Computed values

Compound	Space group	Case	measured	Theory	Remark	Result
SrTa2S5O	Cm, monoclinic	+2% strain along [001], no Poisson relaxation	-	PBEsol	-	ΔE vs. the undeformed cell 1.290 meV per atom; σ_uniaxial (tensile > 0) 0.948 GPa
Ba2AuAs	Fm-3m, cubic	-	-	HSE06	-	calculated smallest direct gap 1.254 eV
BaLaZn2In2	P-3m1, trigonal	-	-	AM05	-	E_form -0.43 eV per atom
zinc-blende MgTe	-	in the MnTe lattice	unstrained MgTe (F-43m): band gap 3.5 eV (quoted in the Experimental column of Table 1)	GW (G₀W₀@r2SCAN)	-	calculated band gap 4.13 eV
In3BP2Sb2	Pmm2, orthorhombic	-	-	PBEsol	-	E_form 0.16 eV per atom
Cs4KCuO2S	P4/mmm, tetragonal	-	-	r2SCANh	-	calculated smallest direct gap 1.936 eV
Cu2CdGeSe3Te	Cm, monoclinic	+1% [010] uniaxial strain	-	GW (G₀W₀@r2SCAN)	doubtful: the step to a band edge, which was taken from another method's bands, may not hold here	calculated band gap 0.27 eV
ordered TaGe0.5Si1.5	P4/nmm, tetragonal	in the W2GeSi3 lattice	-	r2SCAN+D3(BJ)-ATM+SOC	-	D(E) averaged from about 0.4 eV below to about 0.4 eV above EF 0.248 states/eV per atom
ordered Ga0.75Al0.25As	P3m1, trigonal	-	Ga0.75Al0.25As (alloy, F-43m): band gap 1.81 eV (film, 300 K, direct, reflectivity)	AM05+SOC	-	calculated band gap 0.55 eV
CaMnCr4Se8	F-43m, cubic	+1% strain along [111], no Poisson relaxation	-	LDA	-	maximum site-projected spin moment 4.661 Bohr magnetons
AuInS2	P-4m2, tetragonal	-	-	SOGGA	-	calculated band gap 0.00 eV
Y4BiAsO4	Cmmm, orthorhombic	-	-	PBEsol	-	transverse acoustic velocity vT in polycrystalline form 2.418 km s⁻¹; θD from the mean sound velocity 303.0 K